Crystal & Space group & Method & Result & expt. \\
\hline
ordered NbMoS$_{1.5}$Se$_{2.5}$ & P3m1 & PBE+D3(BJ) & density 6.174 g/cm³; mean distance to the nearest neighbour 2.497 Å; lattice constant a 3.298 Å; lattice constant c 24.81 Å; mean distance from the Mo site to its 6 nearest neighbours 2.482 Å & - \\
zircon-type yttrium orthophosphate & - & DFT-PBE & calculated band gap 5.9 eV & optical gap 8.55 eV (powder, 7 K, exciton peak in VUV luminescence excitation spectrum) \\